DFT results

monoclinic Fe7Ge (iron germanide) (C2/m, No. 12)
functional: r2SCAN+rVV10
theoretical bandgap energy: 0.0 eV

cubic NiO (nickel oxide) (Fm-3m, No. 225)
functional: r²SCAN
theoretical bandgap energy: 2.4 eV
observed: band gap 4.0 eV (rocksalt (cubic))

orthorhombic K3CrH7 (potassium chromium hydride) (Fmm2, No. 42)
functional: HSE06
theoretical bandgap energy: 4.6 eV

monoclinic Ba4Zn3Fe2Si3O16 (P21, No. 4)
functional: r²SCAN
theoretical bandgap energy: 1.6 eV

PtSb2S4 (P21/m)
functional: HSE06+D3
theoretical bandgap energy: 0.5 eV

rhombohedral CaBe4CN2 (R-3m, No. 166)
functional: HSE06
theoretical bandgap energy: 1.9 eV

Cs2NiFeO4 (P21)
functional: r2SCAN+U
theoretical bandgap energy: 1.8 eV

tetragonal Mg3Ga2N4 (magnesium gallium nitride) (P42/n, No. 86)
functional: r²SCAN
theoretical bandgap energy: 1.7 eV

trigonal LaF (lanthanum fluoride) (P321, No. 150)
functional: r²SCAN
theoretical bandgap energy: 0.0 eV

trigonal AlSeF7 (P3, No. 143)
functional: HSE06
theoretical bandgap energy: 7.7 eV

monoclinic P2O5 (C2, No. 5)
functional: r²SCAN
theoretical bandgap energy: 5.9 eV
observed: P2O5 (amorphous): optical gap 8.6 eV (UV absorption edge)

orthorhombic LaTa2NbN6 (lanthanum tantalum niobium nitride) (Pnma, No. 62)
functional: HSE06
theoretical bandgap energy: 2.3 eV

In2AlAsP2 (C2)
functional: r2SCAN+rVV10
theoretical bandgap energy: 1.3 eV

beta-Mg3As2 (P-3m1, No. 164)
functional: HSE06
theoretical bandgap energy: 1.5 eV
observed: Mg3As2 (cubic, Ia-3): band gap 2.6 eV

monoclinic KSbTeSe (P21/m, No. 11)
functional: G0W0 with spin-orbit coupling
theoretical bandgap energy: 0.6 eV

tetragonal Ba3WInP4 (barium tungsten indium phosphide) (I4/mcm, No. 140)
functional: r²SCAN
theoretical bandgap energy: 0.0 eV

orthorhombic Cd2Zn3O5 (cadmium zinc oxide) (Cmc21, No. 36)
functional: r²SCAN
theoretical bandgap energy: 0.5 eV
observed: Cd0.4Zn0.6O (alloy, wurtzite, P63mc): optical gap 2.95 eV (direct, electrodeposited polycrystalline film, optical transmission)

triclinic AuScGeO5 (P-1, No. 2)
functional: r²SCAN
theoretical bandgap energy: 2.1 eV

tetragonal Cu2InGaS4 (copper indium gallium sulfide) (I-4, No. 82)
functional: r²SCAN
theoretical bandgap energy: 0.8 eV

monoclinic BiInWSe5 (bismuth indium tungsten selenide) (C2/m, No. 12)
functional: r2SCAN+rVV10
theoretical bandgap energy: 0.5 eV

orthorhombic Be10Si3O16 (Pmn21, No. 31)
functional: r²SCAN
theoretical bandgap energy: 7.2 eV

hexagonal LiReO4 (lithium rhenium oxide) (P63mc, No. 186)
functional: r2SCANh
theoretical bandgap energy: 5.8 eV

BeV2O6 (C2)
functional: HSE06
theoretical bandgap energy: 3.9 eV

Co2InAlO6 (P-1)
functional: r2SCAN+U
theoretical bandgap energy: 1.6 eV

hexagonal RbZnSb (rubidium zinc antimonide) (P-6m2, No. 187)
functional: G0W0 with spin-orbit coupling
theoretical bandgap energy: 1.1 eV

cristobalite-type GeO2 (P41212, No. 92)
functional: HSE06
theoretical bandgap energy: 5.5 eV
observed: GeO2 (rutile, P42/mnm): band gap 4.68 eV (10 K, optical absorption)

tetragonal GeS2 (I-42d, No. 122)
functional: HSE06
theoretical bandgap energy: 3.7 eV
observed: GeS2 (amorphous): optical gap 3.2 eV (298 K, approximate)

BeF2 (P42/mnm)
functional: r2SCAN0
theoretical bandgap energy: 11.7 eV

orthorhombic LiAlH4 (lithium aluminum hydride) (Pnma, No. 62)
functional: HSE06
theoretical bandgap energy: 5.8 eV

orthorhombic ScTeI (Pmmn, No. 59)
functional: HSE06
theoretical bandgap energy: 1.4 eV

monoclinic LiAg2F6 (lithium silver fluoride) (C2/c, No. 15)
functional: HSEsol
theoretical bandgap energy: 2.2 eV

trigonal Ag3GaSnO5 (silver gallium tin oxide) (P31m, No. 157)
functional: r2SCAN+rVV10
theoretical bandgap energy: 0.5 eV